{"compound": "LuCuO2", "space_group": "R-3m", "method": "LDA", "formation enthalpy [eV per atom]": -2.64}
{"compound": "cubic GaNiRuZr", "space_group": "F4̄3m, #216", "method": "PBEsol", "mean atomic volume [Å3/atom]": 14.5}
{"compound": "tetragonal CeCuOS", "space_group": "P4/nmm, #129", "method": "PBEsol", "remark": "without LO-TO splitting", "maximum zone-center phonon frequency (no LO-TO splitting) [cm^-1]": 472}
{"compound": "tetragonal AuIr₄PdZn₆", "space_group": "I4/mmm, #139", "system": "+1% [001] uniaxial strain", "method": "PBEsol", "mean atomic volume [Å3/atom]": 13.7}
{"compound": "tetragonal AlGa₂Ir₃", "space_group": "P4/mmm, #123", "method": "PET-OMAD-S (machine-learned potential)", "single-crystal elastic constant C44 [GPa]": 100.9, "VRH Poisson's ratio": 0.335, "aggregate compressional wave velocity V_P [km/s]": 4.706, "polycrystalline transverse sound velocity [km/s]": 2.347, "Debye temperature (elastic) [K]": 328.2}
{"compound": "cubic CoMn₇", "space_group": "Fm3̄m, #225", "system": "constrained to the CoNi₇ lattice", "method": "HSE12", "theoretical energy band gap [eV]": 0.00}
{"compound": "tetragonal ordered CuGa₀.₅In₁.₅", "space_group": "P4̄m2, #115", "method": "PBEsol", "lowest zone-centre optic mode frequency (negative when imaginary) [cm^-1]": 67.64, "300 K lattice-scattering resistivity in the basal plane [μΩ cm]": 6.070, "e-ph resistivity at room temperature (I ∥ c) [μΩ cm]": 6.414, "EPC constant λ": 0.365, "electron mean free path (EMFP) at room temperature [nm]": 15.69}
{"compound": "rhombohedral carbon oxysulfide", "space_group": "R3m, #160", "method": "DSH", "theoretical direct band gap [eV]": 8.817}
{"compound": "Ti3Pt", "space_group": "Pm-3n", "system": "+2% biaxial strain in the (111) plane", "method": "MS-B86bl", "mean atomic volume [Å3/atom]": 16.2, "expt.": "unstrained Ti3Pt (Pm-3n): volume = 15.91 Å³/atom (diffraction)"}
{"compound": "LuTi2Al4", "space_group": "I4/mmm", "method": "PET-OMAD-S (machine-learned potential)", "single-crystal elastic constant C44 [GPa]": 53.45, "highest Gamma-point phonon wavenumber of the calculated cell [cm^-1]": 358.9, "VRH Poisson's ratio": 0.251, "aggregate compressional wave velocity V_P [km/s]": 5.594, "polycrystalline transverse sound velocity [km/s]": 3.226, "Debye temperature (elastic) [K]": 410.5}
{"compound": "monoclinic ordered Mg₀.₅Cd₀.₂₅Zn₀.₂₅Se₀.₂₅S₀.₇₅", "space_group": "Cm, #8", "method": "PBEsol", "compression modulus [GPa]": 60}
{"compound": "Hg4SSeTe2", "space_group": "Amm2", "method": "OFR2", "mean atomic volume [Å3/atom]": 31.0}
{"compound": "LaLuS2", "space_group": "P4/mmm", "method": "MACE-MPA-0 (machine-learned potential)", "formation enthalpy [eV per atom]": -1.95}
{"compound": "tetragonal La₂MgY", "space_group": "P4mm, #99", "method": "SCAN", "formation enthalpy [eV per atom]": -0.05}
{"compound": "tetragonal BaGa₂Ge₂", "space_group": "I4/mmm, #139", "method": "PBEsol", "remark": "without LO-TO splitting", "maximum zone-center phonon frequency (no LO-TO splitting) [cm^-1]": 187}
{"compound": "tetragonal Br₅ClCs₂Li₄", "space_group": "I4̄2m, #121", "system": "at 0.5 GPa", "method": "PET-OMat-S+D3(BJ) (machine-learned potential)", "remark": "without LO-TO splitting", "maximum zone-center phonon frequency (no LO-TO splitting) [cm^-1]": 404}
{"compound": "SnSi3Ge4", "space_group": "P3m1", "system": "at 1.5 GPa", "method": "GFN1-xTB (tight binding)", "remark": "without LO-TO splitting", "maximum zone-center phonon frequency (no LO-TO splitting) [cm^-1]": 429}
{"compound": "Ga3AsN2", "space_group": "Cmc21", "method": "PBEsol", "mean atomic volume [Å3/atom]": 14.3}
{"compound": "cubic ordered Zr₀.₅Hf₀.₅Zn₂", "space_group": "F4̄3m, #216", "method": "SCAN+rVV10", "electronic DOS in a window of about ±0.2 eV centered on the Fermi energy [states/eV per atom]": 1.154}
{"compound": "trigonal SnTe₂Zn", "space_group": "P3m1, #156", "method": "r2SCAN", "theoretical direct band gap [eV]": 0.583}
{"compound": "SrIrNi", "space_group": "Imma", "method": "HSE06", "mean atomic volume [Å3/atom]": 17.8}
{"compound": "orthorhombic ordered LaTa₁.₅Nb₀.₅Ir₂", "space_group": "C222, #21", "method": "SCAN", "remark": "doubtful: it includes the strain energy of another functional's geometry", "mixing energy relative to LaTa₂Ir₂ and LaNb₂Ir₂ in the I4/mmm structure [meV/atom]": 0.420}
{"compound": "trigonal ordered In₀.₂₅Al₀.₇₅P₀.₇₅As₀.₂₅", "space_group": "P3m1, #156", "method": "r2SCANh", "mean atomic volume [Å3/atom]": 22.2}
{"compound": "cubic Ba₂O₆SnZr", "space_group": "Fm3̄m, #225", "system": "at 2 GPa", "method": "HSE06", "mean atomic volume [Å3/atom]": 14.2}